Calculations on monoclinic Rb2H2SSe in Pm with PBEsol yield a formation energy of -0.74 eV per atom.
Calculations on pyrophyllite dehydroxylate (Al2Si4O11) (-1.5% uniaxial strain along [010]) with HSE06+D3(BJ) yield a calculated band gap of 6.18 eV.
Calculations on Cu3Au-type Ni3Sn (+1.6% uniaxial strain along [001]) with r2SCAN yield a density of 9.706 g/cm³, a mean distance to the nearest neighbour of 2.594 Å, a shortest distance from Ni to its first shell of neighbours of 2.594 Å, a longest distance from Ni to its first shell of neighbours of 2.622 Å and a mean transverse strain of -0.530 %.
Calculations on tetragonal CuBS2 in I-42d (+3% biaxial strain in the (110) plane, other dimensions held) with HSE03 yield a calculated band gap of 2.74 eV. Experimentally, unstrained CuBS2 (I-42d) has a band gap of 3.61 eV (powder, UV-Vis diffuse reflectance).
With PET-OMAD-S (machine-learned potential), we obtain for Cd5HgZn2Se8 in P3m1 a shear modulus (Hill average) of 16.32 GPa, a Young's modulus (Hill average) of 44.41 GPa, an elastic constant C11 of 73.30 GPa, an elastic constant C12 of 43.99 GPa, an elastic constant C13 of 37.34 GPa and an elastic constant C33 of 94.54 GPa.
Calculations on monoclinic Hf2ZrSnS8 in C2/m with rVV10 yield a volume of 23.2 Å³ per atom.
With optB86b-vdW, we obtain for cubic RuPdAs in F-43m a lowest optical phonon at the zone centre (negative if imaginary) of 205.6 cm⁻¹.
With r2SCAN-L, we obtain for tetragonal WRu2Ni in P4/mmm a density of states within about 0.2 eV of the Fermi level of 0.611 states/eV per atom and a mean Fermi velocity of 4.473 10⁵ m/s.
With PBEsol, we obtain for orthorhombic Ta2Co3Al in Cmmm a lowest optical phonon at the zone centre (negative if imaginary) of 36.65 cm⁻¹.
Calculations on monoclinic Zn2Ge2Bi3As in C2 (on the lattice of Zn2Sn2Bi3As) with PBEsol yield a lowest optical phonon at the zone centre (negative if imaginary) of 39.74 cm⁻¹.
With PBEsol, we obtain for tetragonal FeCo3Al2 in P4/mmm a density of states within about 0.4 eV of the Fermi level of 0.488 states/eV per atom, a spin polarisation near the Fermi level of -7.39 % and a largest spin moment on one atom of 2.808 μB.
Calculations on trigonal Ga6N5As in P31m with GAM (remark: without LO-TO splitting) yield a highest zone-center phonon of 584 cm⁻¹.
With mBEEF, we obtain for orthorhombic Ag2SiTe3 in Imm2 (remark: doubtful: it includes the strain energy of another functional's geometry) a formation energy of -0.13 eV per atom.
With PBEsol, we obtain for ZrPt2Ni in P4/mmm a volume of 14.9 Å³ per atom.
With r2SCAN, we obtain for trigonal Ca3Cd2Cu2As4 in P-3m1 a formation energy of -0.84 eV per atom.
With PBEsol, we obtain for tetragonal Zn3TeN4 in I-42m an elastic constant C13 of 122.9 GPa, an elastic constant C33 of 202.3 GPa, an elastic constant C44 of 99.06 GPa, a Poisson's ratio (Hill average) of 0.302, a longitudinal speed of sound in a polycrystal of 6.146 km/s and a transverse speed of sound in a polycrystal of 3.274 km/s.